Computed values

When the (100) surface of NdNiBi in F-43m is calculated with learned potential, on a structure that it relaxed and DFT didn't, the H adsorption energy from a machine-learned potential (structure relaxed with the same potential) is -0.12 eV, the energy of adsorption of CH₃ from a machine-learning force field (MLFF) at the MLFF-relaxed geometry is 0.40 eV and the hydrogen adsorption energy minus CH₃ adsorption energy, relaxed and evaluated with a machine-learning interatomic potential is -0.52 eV.
We ran r2SCAN+rVV10 on CsNaRu3As3 in P4mm and found that its net magnetic moment μ is 0.0 μ_B/atom.
When SnP in I4mm is calculated with r2SCAN meta-GGA, the density is 5.55 g/cc, the energy of cohesion is 3.33 eV/atom and the density of states at the Fermi level is 0.24 per eV per atom. In experiments on it, the density is 5.68 g/cm³ (GeP type, tetragonal, high-pressure phase quenched to ambient, powder X-ray diffraction).
When wurtzite GaP is calculated with r2SCAN+rVV10, the mean atomic volume is 20 Å³ per atom. In experiments on GaP (F-43m), the volume is 20.24 Å³/atom (diffraction).